{"formula": "LaGa6Pd", "sg": "P4/mmm", "xc": "r2SCAN", "volume per atom [Å³/atom]": 19.0}
{"formula": "Ba2CaGeTe4", "sg": "P2/m, monoclinic", "xc": "PBEsol", "volume per atom [Å³/atom]": 34.9}
{"formula": "NbIr3", "sg": "Pm-3m, cubic", "case": "+1.5% equibiaxial strain in (001)", "measured": "unstrained NbIr3 (Pm-3m): volume = 14.75 Å³/atom (diffraction)", "xc": "HSE06", "volume per atom [Å³/atom]": 14.9}
{"formula": "Ba2MgAs2", "sg": "Cmc21, orthorhombic", "xc": "PBEsol", "volume per atom [Å³/atom]": 31.5}
{"formula": "Ti2ZnN MAX phase", "case": "+1% equibiaxial strain in (0001)", "xc": "AM05", "volume per atom [Å³/atom]": 13.0}
{"formula": "Ca3GaN3", "sg": "P4/mmm, tetragonal", "xc": "HSEsol", "volume per atom [Å³/atom]": 16.0}
{"formula": "ordered CsSbSe0.5Te1.5", "sg": "P1, triclinic", "xc": "MACE-MPA-0 (machine-learned potential)", "volume per atom [Å³/atom]": 48.4}
{"formula": "strontium diazenide", "sg": "C2/c, monoclinic", "xc": "PBEsol", "volume per atom [Å³/atom]": 14.8}